Simulation summary

## ZrSiO4 [F-43m, no. 216]
GW (G0W0 from PBE) results
calculated band gap: 6.86 eV
measured: ZrSiO4 (body-centred tetragonal, I41/amd): band gap 6.5 eV (approximate experimental value)

## CsSnCl2Br perovskite [P4/mmm, no. 123], biaxial ε∥ = +2%, (001) plane
WC results
calculated band gap: 0.68 eV
measured: unstrained CsSnCl2Br (alloy, Pm-3m): band gap 2.42 eV (diffuse reflectance)

## Au5HgSbO6 [P-31c, no. 163]
r²SCAN0 results
remark: doubtful: the step to a band edge, which was taken from another method's bands, may not hold here
calculated band gap: 0.65 eV

## Tl2SbBi [P4/mmm, no. 123], ε_[001] = +2%, uniaxial
optB88-vdW results
calculated band gap: 0.00 eV

## trigonal GeSb4Te7, biaxial ε∥ = -2.4%, (0001) plane
HSE06@PBE results
remark: doubtful: the step to a band edge, which was taken from another method's bands, may not hold here
calculated band gap: 0.41 eV
measured: GeSb4Te7 (amorphous): optical gap 0.5 eV (film, optical transmission)

## trigonal Se [P3221], +1.6% biaxial strain in the (0001) plane
PBE+D3(BJ) results
calculated band gap: 0.59 eV
measured: unstrained Se (P3121): band gap 1.8 eV (0 K)

## Ge4ScBi3Te10 [Pm]
AM05 results
remark: doubtful
calculated band gap: 0.39 eV

## BaSeO4 [F-43m]
HSE06@PBE results
calculated band gap: 5.26 eV

## AlN, biaxial ε∥ = -1.5%, (0001) plane
revPBE+D3(BJ) results
calculated band gap: 4.67 eV
measured: unstrained AlN (P63mc): band gap 6.1 eV

## TiSiO4 [Cmmm, no. 65]
hybrid DFT (HSE06) results
calculated band gap: 2.70 eV

## BaFCl [P4/nmm, no. 129]
HSE06@PBE results
calculated band gap: 6.81 eV

## GeSb2Te4, two-dimensional crystal, constrained to the SnSb2Te4 lattice
DFT (r2SCAN) results
calculated band gap: 0.79 eV

## GeSiO4 [Cmmm], +3% uniaxial strain along [010], other dimensions held
GW (G0W0 from LDA) results
calculated band gap: 5.03 eV

## TaPbS2 [P63/mmc, no. 194]
DFT-LDA results
calculated band gap: 0.00 eV
measured: band gap 0 eV (a metal, no gap)

## Nb6PtAu [Pm-3, no. 200], biaxial ε∥ = -2.4%, (001) plane
PBE+SOC results
calculated band gap: 0.00 eV

## CuI, sheet
DFT (PBEsol) results
calculated band gap: 2.04 eV

## SnSSe [C2/m, no. 12], ε_[010] = -1%, uniaxial
PBEsol0 results
calculated band gap: 1.96 eV
measured: SnSSe (alloy, P-3m1): band gap 1.59 eV (nanostructure, diffuse reflectance)

## Y2TaNbO8 [C2, no. 5], +1.5% strain along [001], no Poisson relaxation
hybrid DFT (HSE06) results
calculated band gap: 5.21 eV

## Nb2CGe [R-3m, no. 166], constrained to the Nb2CSi lattice
LAK results
calculated band gap: 0.00 eV
measured: unstrained Nb2CGe (P63/mmc): band gap 0 eV (a metal, no gap)

## rhombohedral Sb, biaxial ε∥ = -0.75%, (10-10) plane
DFT-LDA results
calculated band gap: 0.00 eV
measured: unstrained Sb (amorphous): band gap 0.1 eV

## HfSi2N4 [Cc], -3.6% uniaxial strain along [100], other dimensions held
PBE0@PBE results
calculated band gap: 3.85 eV

## Al2PSb [R3m, no. 160], ε_[0001] = -2%, uniaxial
DFT (PBE) results
calculated band gap: 0.38 eV

## HfGeSi2O8 [P3m1], at 3 GPa
BLYP results
calculated band gap: 4.35 eV

## Zn2GeSiN4 [Pc, no. 7], biaxial ε∥ = +1%, (100) plane
DFT (PBE) results
calculated band gap: 2.42 eV